DFT results

| Compound | Space group | System | Method | Remark | Result | experimental value |
|---|---|---|---|---|---|---|
| ZnGa$_2$Se$_4$ (zinc gallium selenide) | C2 | - | HSEsol | - | computed electronic band gap 2.38 eV | ZnGa2Se4 (defective stannite, I-42m): band gap 2.32 eV (single crystal, 298 K, optical absorption) |
| CdHgZn$_3$S$_5$ | R3m | biaxial ε$_∥$ = +0.8%, (0001) plane | r2SCAN meta-GGA | - | m$_h$* (harmonic average over directions) 0.429 m_0; strain energy 0.936 meV per atom; mean in-plane normal stress in the tension-positive convention 0.945 GPa | - |
| NiCo$_5$Pd$_2$ | P3m1 | - | MACE-MPA-0 (machine-learned potential) | - | C$_{44}$ 54.49 GPa | - |
| MgPb$_2$S$_2$Se | Imm2 | biaxial ε$_∥$ = +1%, (100) plane | HSE06 hybrid DFT | - | computed E$_g$ (direct) 1.719 eV | - |
| In$_2$AlAsSb$_2$ | I$\bar{4}$m2 | - | DFT (PBEsol) | doubtful: the gap is so narrow that the bands may be crossed or inverted | computed electronic band gap 0.03 eV | - |
| NaCuO$_2$ (sodium cuprate(III)) | Cmcm | - | DFT (PBE) | - | ΔE$_f$ -0.95 eV per atom | - |
| PbSiP$_2$ | P3m1 | - | r2SCAN+rVV10 | doubtful | m$_h$* (harmonic average over directions) 0.473 m_0 | - |
| In$_4$GaP$_4$As | Cm | biaxial ε$_∥$ = -2%, (001) plane | DFT (PBE) | - | m$_h$* (harmonic average over directions) 0.313 m_0 | - |